Calculated properties

Within DFT-HSE06, Sr₂TeI₂ in R-3m is found to have a computed smallest valence-to-conduction band gap at the same k-point of 4.135 eV. Within DFT-r2SCAN, Mg2CdZnTe2Se2 in Pmm2 is found to have a computed smallest valence-to-conduction band gap at the same k-point of 1.786 eV. Within DFT-HSE06, Na₂GeMoN₄ in I-4 (+0.8% uniaxial strain along [001]) is found to have a computed smallest valence-to-conduction band gap at the same k-point of 3.063 eV. gamma-GaSe in R3m (+1.6% uniaxial strain along [11-20], other dimensions held) was studied in HSE06+D3, where its computed smallest valence-to-conduction band gap at the same k-point equals 1.723 eV, its strain energy E_s equals 1.674 meV atom⁻¹ and its stress along the uniaxial loading direction (positive for tension) equals 1.610 GPa. In the lab, unstrained GaSe (R3m) shows a band gap of 2.0 eV. Zn₂SnGeP₄ in I-4 was studied in optB88-vdW, where its computed smallest valence-to-conduction band gap at the same k-point equals 1.170 eV. Within DFT-HSE06, LaInO₃ in P6₃/mmc (-1% uniaxial strain along [11-20]) is found to have a computed smallest valence-to-conduction band gap at the same k-point of 3.983 eV, a strain energy E_s of 0.693 meV atom⁻¹ and a stress along the uniaxial loading direction (positive for tension) of -1.425 GPa. Within HISS, Ga₅Al₂As₄Sb₃ in R3m is found to have a computed smallest valence-to-conduction band gap at the same k-point of 0.631 eV and a directionally averaged hole effective mass (harmonic mean) of 0.192 m0. CdZn₃O₄ in R-3m was studied in DFT-HSE06, where its computed smallest valence-to-conduction band gap at the same k-point equals 1.948 eV. When CdZn3O4 (alloy, P63mc) is measured, the band gap is 2.46 eV (film, near-band-edge luminescence). GeSi₇ in Cm (-2.4% biaxial strain in the (001) plane, other dimensions held) was studied in LC-ωPBE, where its computed smallest valence-to-conduction band gap at the same k-point equals 5.799 eV, its strain energy E_s equals 20.30 meV atom⁻¹ and its ⟨σ_∥⟩ (tension positive) equals -7.170 GPa. baddeleyite TiO₂ (+1.5% biaxial strain in the (001) plane) was studied in B3PW91, where its computed smallest valence-to-conduction band gap at the same k-point equals 4.082 eV. As measured, unstrained TiO2 (anatase, I41/amd) has a smallest direct gap of 3.5 eV. Rb₃YCl₆ in R-3 was studied in HISS, where its computed smallest valence-to-conduction band gap at the same k-point equals 7.270 eV, its shear modulus (VRH average) equals 5.62 GPa, its Hill Young's modulus E_H equals 14.90 GPa, its elastic modulus C11 equals 26.02 GPa, its elastic modulus C12 equals 13.59 GPa and its elastic modulus C13 equals 9.04 GPa. NaHSe in P2₁/m was studied in DFT-HSE06, where its computed smallest valence-to-conduction band gap at the same k-point equals 3.506 eV.